First-principles data

monoclinic indium germanate, (110) surface, 5.2 Å film by PBEsol → average distance from each atom to its closest neighbor 1.826 Å, z_max − z_min of the slab's atomic positions 4.429 Å, min. internuclear distance 1.753 Å
α-zinc chloride, silver substitutional on zinc, 1 in 10 by r2SCAN+rVV10 → calculated largest energy gap near the Fermi level 3.344 eV, calculated HOMO-LUMO energy gap ΔEHL 0.605 eV
Ga₄AlAs₅ (I4̄), (100) surface, 18.2 Å film by PBEsol → calculated bandgap 0.75 eV [experiment: Al0.2Ga0.8As (alloy, F-43m): band gap = 1.7 eV (film, host layers of quantum well solar cell)]
Y₃InGa₂N₆ (Cm) by r²SCAN → Y–neighbour distance averaged over the 6 closest atoms 2.385 Å
Ge₃Si₃N₈ (P6̄), oxygen substitutional on nitrogen (next to 3 Si), 1 in 16 by RPBE+D3 (remark: doubtful) → total magnetic moment per cell 0.499 μ_B, maximum site-projected spin moment 0.022 μ_B
WMo₂ (Fmmm), (100) surface, 4.7 Å film by PET-OMAD-S (machine-learned potential) → specific surface energy 3.83 J m⁻²
CdZnO₂ (R3m), (112̄0) surface, 10.1 Å film by PBEsol → CBM depth below vacuum 5.06 eV
PtNiSi (I4̄m2) by PBEsol → enthalpy of formation -0.63 eV atom⁻¹
Re2RuPtSi2 (Pmn21), (100) surface, 5.9 Å film by SevenNet-0 (machine-learned potential) → specific surface energy 1.72 J m⁻²
WTiS₂Te₂ (P6̄m2), neutral sulfur-on-tungsten antisite, 24-atom cell, from the pure elements by PBE (remark: doubtful: it includes the strain energy of another functional's geometry) → defect formation energy 1.63 eV
GeSiO₄ (P2₁), boron substitutional on silicon, 1 in 4 by HSE06@PBE → calculated largest energy gap near the Fermi level 4.475 eV, calculated HOMO-LUMO energy gap ΔEHL 1.155 eV, total magnetic moment per cell 1 μ_B, maximum site-projected spin moment 0.188 μ_B
zinc blende cadmium sulfide (F4̄3m), (110) surface, 10.3 Å film by PBEsol → calculated bandgap 1.55 eV [experiment: bulk CdS (cubic, F-43m): band gap = 2.5 eV (direct)]
hexagonal diamond silicon (P6₃/mmc), (112̄0) surface, 5.7 Å film, hydrogen-capped by PBE → CBM depth below vacuum 3.04 eV
hexagonal GST-147 (P3̄m1), neutral antimony monovacancy (site 2 of 2), 36-atom cell, from the pure elements by optB88-vdW (remark: doubtful: it includes the strain energy of another functional's geometry) → defect formation energy 1.40 eV
BaCd₂Sb₂ (P3̄m1), (112̄0) surface, 9.7 Å film by PBE → calculated lowest direct bandgap 0.652 eV
PdNiGeSi (Pmc21), Cu substituting for Ni, 1 in 8 by PBEsol → lattice constant a 3.418 Å, cell parameter along the b axis 5.918 Å, c 5.492 Å, average distance from the dopant site to its 6 nearest neighbors 2.450 Å, relative change in mean atomic volume 0.668 %
Cd₃ZnS₂Se₂ (Cm), (010) surface, 10.3 Å film by PBEsol → IP 5.90 eV
PtSn₄ (Ccce), (001) surface, 9.8 Å film by PBE → work function 4.34 eV [experiment: PtSn4 (orthorhombic PtSn4, Ccce): work function = 4.7 eV (film, (010) face, photoemission secondary electron cut-off)]
Hf₃Si₃P₈ (Imm2), neutral phosphorus self-interstitial, 28-atom cell by LDA → density of states within about 0.4 eV of the Fermi energy 0.374 states/eV per atom
ZrPtS₂Se₂ (Pm), ultrathin sheet, 2 layers by rev-vdW-DF2 (remark: doubtful) → IP 5.38 eV
C14 Laves phase ZrRe₂, (101̄0) surface, 4.6 Å film by r²SCAN → density of states within about 0.2 eV of the Fermi energy 1.642 states/eV per atom
HfTiN₂ (P4/mmm), (110) surface, 8.8 Å film by LDA (remark: doubtful: the k-mesh, or the interpolation on it, may be too coarse) → density of states within about 0.2 eV of the Fermi energy 0.505 states/eV per atom
In7Te10 (R32), neutral In vacancy (site 3 of 3), 34-atom cell, In-rich by r²SCAN (remark: doubtful: it includes the strain energy of another functional's geometry) → defect formation energy 2.28 eV
WMoO₆ (P4mm), niobium substitutional on molybdenum, 1 in 4 by WC → substitutional energy -0.90 eV